With HSE06, we obtain for VMoPt<sub>12</sub>Pd<sub>2</sub> (No. 139) a volume of 14.9 Å³ per atom.
With r2SCAN, we obtain for a neutral Ga vacancy (site 2 of 3) in Y2MnNi3Ga4 (P-4m2) (30-atom cell, from the pure elements) a formation enthalpy of 1.90 eV.
Calculations on Ni2HfSi (Pmma) with SevenNet-l3i5 (machine-learned potential) yield a volume of 13.5 Å³ per atom.
Calculations on the (001) surface of Ca<sub>3</sub>CrN<sub>3</sub> (No. 63) (7.5 Å film) with LDA (remark: doubtful: it includes the strain energy of another functional's geometry) yield a specific surface energy of 1.13 J/m^2.
Calculations on the (010) surface of In<sub>2</sub>GaSb<sub>3</sub> (No. 44) (6.8 Å film) with PET-OMat-S (machine-learned potential) yield a specific surface energy of 0.38 J/m^2.
Calculations on a neutral Al vacancy (14-fold site) in Ru2CoAgAl4 (R-3m) (32-atom cell, from the pure elements) with PET-OMat-S (machine-learned potential) yield a formation enthalpy of 2.69 eV.
Calculations on Ti5MoSi4 (P4/m) with r2SCAN yield a DOS within ~0.4 eV of E<sub>F</sub> of 0.518 states/eV per atom.
Calculations on the (110) surface of PuIn (No. 123) (8.8 Å film) with HSE06 yield a DOS within ~0.2 eV of E<sub>F</sub> of 0.598 states/eV per atom, a spin polarization near E<sub>F</sub> of 25.72 % and a maximum local spin moment of 5.160 μ_B.
With r2SCAN, we obtain for Zr at the Ta position (Zr<sub>Ta</sub>) in ordered Ta<sub>0.5</sub>Nb<sub>0.5</sub>W<sub>2</sub> (No. 164) (1 in 6) an energy of substitution of 0.80 eV.
With HSE06, we obtain for Si at the In position (Si<sub>In</sub>) (site 8 of 8) in Mg<sub>2</sub>In<sub>4</sub>Ga (No. 1) (1 in 16) an energy of substitution of 0.91 eV.
In experiments on bulk SnI2O6F2 (P21), the band gap is 4.08 eV. With HISS, we obtain for a sheet of SnI2O6F2 (P21) (2 layers) a calculated electronic band gap of 5.59 eV.
With PBEsol, we obtain for the neutral Ti vacancy (V<sub>Ti</sub>) in cubic rubidium hexafluorotitanate(IV) (36-atom cell) a net spin magnetic moment per cell of 2 μ_B and a maximum local spin moment of 0.589 μ_B.